{"compound": "ScCuPtSn", "space_group": "No. 216", "method": "OFR2", "atomic volume [Å³/atom]": 17}
{"compound": "Al5P4Sb", "space_group": "No. 82", "system": "(001) biaxial strain, ε = -4.5%", "method": "r²SCAN", "atomic volume [Å³/atom]": 21}
{"compound": "LiNaSO4", "space_group": "No. 82", "experiment": "LiNaSO4 (P31c): volume = 11.83 Å³/atom (296 K, diffraction)", "method": "GGA-PBEsol", "atomic volume [Å³/atom]": 14}
{"compound": "MgZn5O6", "space_group": "No. 164", "system": "+1% axial strain in the [0001] direction", "method": "r²SCAN", "atomic volume [Å³/atom]": 10}
{"compound": "Ti6TaMoGe4", "space_group": "No. 12", "method": "HSE12s", "atomic volume [Å³/atom]": 16}
{"compound": "Pr2Zr2O5S2", "space_group": "No. 139", "method": "r²SCAN", "atomic volume [Å³/atom]": 18}
{"compound": "Hf2MoSiC4", "space_group": "No. 156", "method": "optB88-vdW", "atomic volume [Å³/atom]": 14}
{"compound": "WFe2Ni", "space_group": "P4/mmm", "system": "at 2.5 GPa", "method": "EAM (force field)", "remark": "doubtful: it relaxed to a cell whose proportions differ from the given one's by over 8%", "atomic volume [Å³/atom]": 12}
{"compound": "SbF3", "space_group": "No. 63", "experiment": "SbF3 (Ama2): volume = 16.76 Å³/atom (diffraction)", "method": "MS2", "atomic volume [Å³/atom]": 15}
{"compound": "CoBiS", "space_group": "No. 31", "method": "DFT-LDA", "atomic volume [Å³/atom]": 17}
{"compound": "RbSnInCl6", "space_group": "No. 149", "method": "r²SCAN", "atomic volume [Å³/atom]": 34}
{"compound": "Li2ScTlS2Se2", "space_group": "P1", "system": "-0.75% uniaxial strain along [010]", "method": "GGA-PBEsol", "atomic volume [Å³/atom]": 24}
{"compound": "SrCa3Sn2O8", "space_group": "No. 6", "method": "rigid-ion Morse (force field)", "atomic volume [Å³/atom]": 14}
{"compound": "Ga2AlP3", "space_group": "Cmc21", "method": "GGA-PBEsol", "atomic volume [Å³/atom]": 20}
{"compound": "LaPtIn3", "space_group": "No. 107", "system": "(001) biaxial strain, ε = +2%", "method": "r²SCAN+D3(BJ)-ATM+SOC", "atomic volume [Å³/atom]": 25}
{"compound": "Zr4Si2CN", "space_group": "P-3m1", "method": "optB86b-vdW", "atomic volume [Å³/atom]": 16}
{"compound": "V3PdAu", "space_group": "No. 42", "method": "HISS", "atomic volume [Å³/atom]": 14}
{"compound": "alpha-Ti", "space_group": "No. 194", "system": "-2% axial strain in the [0001] direction", "experiment": "unstrained Ti (P63/mmc): volume = 17.66 Å³/atom (diffraction)", "method": "GGA-PBEsol", "atomic volume [Å³/atom]": 17}
{"compound": "BaSrH3I", "space_group": "C2/m", "method": "DFT-LDA", "atomic volume [Å³/atom]": 20}
{"compound": "Cu7Al", "space_group": "No. 225", "method": "optB88-vdW", "atomic volume [Å³/atom]": 12}
{"compound": "CGe8Si3", "space_group": "No. 156", "method": "HSE", "atomic volume [Å³/atom]": 20}
{"compound": "Sn2Ge3S2Se3", "space_group": "No. 160", "system": "-1.5% axial strain in the [0001] direction", "method": "r²SCAN", "atomic volume [Å³/atom]": 24}
{"compound": "MgCu3In2", "space_group": "No. 164", "method": "r²SCAN", "atomic volume [Å³/atom]": 16}
{"compound": "Ti4Co7Ni", "space_group": "No. 10", "method": "HSE03", "atomic volume [Å³/atom]": 12}